## Cl4O3U2 (space group C2/m)
r2SCAN+rVV10 results
magnetic moment: 0.00 μB/atom

## Hf2N2Te (space group Fmm2)
HSE results
calculated band gap: 0.48 eV

## AlB2LuO6 (space group R-3)
GGA-PBE results
density: 5.44 g/cm³
energy above competing phases: 11 meV/atom
cohesive energy: 6.76 eV/atom

## Cu5ScSe4 (copper scandium selenide) (space group I-4)
r2SCAN+rVV10 results
density: 6.05 g/cm³
energy above competing phases: 108 meV/atom
cohesive energy: 4.07 eV/atom

## TaMn6Ir6 intermetallic (space group Cmmm)
r²SCAN results
largest atomic moment: 3.80 μB
magnetisation: 0.00 T
size of the spin polarisation at Fermi level: 0.0 %
lead of parallel spins over the best other order: -388 meV per magnetic atom

## GeBPO6 (space group P1)
HSE results
magnetic moment: 0.00 μB/atom

## Ti2O3 (titanium oxide) (space group C2/m)
GGA-PBEsol results
volume: 10.3 Å³/atom
observed: Ti2O3 (R-3c): volume 10.44 Å³/atom (diffraction)

## Li6OF4 (space group C2/m)
a learned potential, on a structure that the potential relaxed and DFT didn't results
volume by a learned potential, on a structure that it relaxed and DFT didn't: 9.15 Å³ per atom
formation energy by a learned potential, on a structure that it relaxed and DFT didn't: -2.801 eV per atom
energy above rivals by a learned potential, on a structure that it relaxed and DFT didn't: 112 meV per atom

## Cl2IO3Tm3 (space group C2/m)
GGA-PBE results
volume: 23.4 Å³/atom

## Rb2Pd3Te4 (space group Fmmm)
r²SCAN results
formation energy: -0.73 eV/atom

## HfGa2 intermetallic (space group I4_1/amd)
GGA-PBE results
density: 9.97 g/cm³
energy above competing phases: -9 meV/atom
cohesive energy: 4.34 eV/atom
states at Fermi level: 0.34 per eV per atom

## LiCrH2 (lithium chromium hydride) (space group C2/m)
r²SCAN results
lead of parallel spins over the best other order: -360 meV per magnetic atom